Compound, Space group, Method, Average volume per atom [Å3/atom], experimental value
Au3Cu, P4/mmm, DFT-PBEsol, 15.6, Au3Cu (Pm-3m): volume = 17.07 Å³/atom (diffraction)
Sc3PO7, R3m, SevenNet-0 (machine-learned potential), 13.5, -
Au, Fm-3m, DFT-PBEsol, 17.3, "volume = 16.88 Å³/atom (293 K, diffraction)"
hexagonal PbGe2, "P-6m2, No. 187", DFT-PBE, 30.0, -
orthorhombic MgGeN2, "Pna21, No. 33", DFT-PBEsol, 11.8, -
hexagonal PtAu, "P-6m2, No. 187", EAM (force field), 16.1, -
orthorhombic Mg2SnZnO4, "Cmmm, No. 65", DFT (r2SCAN), 11.4, -
brucite (H2MgO2), -, r2SCAN+rVV10, 7.8, volume = 8.20 Å³/atom (diffraction)
chalcopyrite AgInSe2, "I-42d, No. 122", PW91, 28.9, volume = 27.27 Å³/atom (diffraction)
Al2GeSiO7, Cm, r2SCAN+D3(BJ)-ATM, 10.4, -
monoclinic WMoS4, "Cm, No. 8", PET-OMat-S+D3(BJ) (machine-learned potential), 17.6, -
orthorhombic WMoSe4, "Pmmn, No. 59", MACE-MPA-0+D3(BJ) (machine-learned potential), 20.6, -
orthorhombic Cs2AgAuI3Cl3, "Fmm2, No. 42", MACE-MPA-0+D3(BJ) (machine-learned potential), 35.7, -
rhombohedral K4ZnAsP, "R3m, No. 160", PBEsol+D3(BJ), 32.0, -
orthorhombic Ga3AlAs3Sb, "Pmm2, No. 25", GFN1-xTB (tight binding), 24.6, -
monoclinic Na4SnO3, "Cc, No. 9", DFT-PBEsol, 16.7, -